Calculated properties

FeCdPBr, nanosheet by LDA (VWN) (remark: not the ground state) -> net moment 0.73 μB per atom
TaCrTe4, nanosheet by DFT (PBE) -> net moment 0.44 μB per atom
Pd2CoFe (Fm-3m) by DFT (PBE) -> net moment 1.39 μB per atom
Bi4MoFeCa2 (P-4m2), P = 6 GPa by MS2 -> net moment 0.38 μB per atom
perovskite MnTlF3 by DFT (PBEsol) -> net moment 0.00 μB per atom
VHfSe4 (Pc) by HSEsol -> net moment 0.17 μB per atom
cubic SrVO3 (Pm-3m), +1.2% biaxial strain in the (110) plane by DFT (PBEsol) -> net moment 0.00 μB per atom
NiPtFe2 (Pmmm), -0.8% (010) biaxial strain by DFT (PBEsol) -> net moment 1.57 μB per atom
W3Cr2Ba6O18 (R-3m) by DFT (r2SCAN) -> net moment 0.00 μB per atom
NiCoFe (P3m1), +1.5% [0001] uniaxial strain by DFT (r2SCAN) -> net moment 1.75 μB per atom [experiment: unstrained Fe0.3333Co0.3333Ni0.3333 (alloy, Fm-3m): saturation moment per atom = 1.7 μB (5 K, SQUID magnetometry)]
FeMn3F8 (P-4) by PBE+U -> net moment 0.00 μB per atom
SnCoCu2S4 (Fmm2), +2% [001] uniaxial strain by PBE+U -> net moment 0.00 μB per atom